Computed values

HSE06 gives InAl3N2Sb2 (R3m) a calculated bandgap energy of 0.00 eV.
PBEsol predicts that Ga4AsSb3 (R3m) has an average volume per atom of 27.1 Å³ per atom.
BLYP gives CuMnAs (P4/nmm) (biaxial ε∥ = -1%, (001) plane) (remark: not the ground state) a DOS near EF (about ±0.2 eV) of 0.649 states/eV per atom, a spin polarization near EF of -12.71 % and a highest spin magnetic moment among all atomic sites of 2.592 Bohr magnetons. Experiment gives CuMnAs (tetragonal Cu2Sb type, P4/nmm) an ordered moment of 3.6 μB (film, for Mn, 300 K, neutron diffraction).
r2SCAN+D3(BJ)-ATM gives ordered Ba0.2Sr0.4Ca0.4O (C2/m) a mean high-frequency relative permittivity of 3.640 and a mean long-wavelength refractive index of 1.908.
PET-MAD-S 1.6 (machine-learned potential) gives GaAl4P5 (I-4) (+1% biaxial strain in the (110) plane, other dimensions held) an E_strained − E_unstrained of 2.321 meV atom⁻¹ and an average in-plane stress (tensile positive) of 1.804 GPa.
r²SCAN predicts that NaCa2PO (P4/mmm) has a D_calc of 2.645 g/cm3, a nearest-neighbor distance averaged over all atoms of 2.441 Å, an a of 4.640 Å, a unit-cell parameter c of 4.377 Å and a mean distance between the phosphorus site and the 12 closest atoms of 3.220 Å.
HSE06 gives YNbO4 (P2_1/c) a calculated Eg^dir of 3.570 eV. Experiment gives YNbO4 (monoclinic fergusonite, C2/c) a band gap of 4.55 eV (powder, UV-vis diffuse reflectance).
r²SCAN gives ZrS2 (P2_1/m) an average volume per atom of 20.5 Å³ per atom.
MACE-MPA-0 (machine-learned potential) gives LaZn2Sb (P4/mmm) a lowest optical-branch frequency at the BZ center (negative for an imaginary mode) of -29.50 cm^-1.
PBEsol predicts that CaPdRuSi2 (F222) has an average volume per atom of 16.6 Å³ per atom.
HSE06 gives ReSSe (C2/m) a calculated bandgap energy of 0.00 eV. In the lab, ReSSe (alloy, P-1) shows an optical gap of 1.39 eV (exciton peak in optical absorption).
HSE06 gives PdNiGe (P4/nmm) (remark: without LO-TO splitting) a top zone-centre optical mode of 297 cm^-1.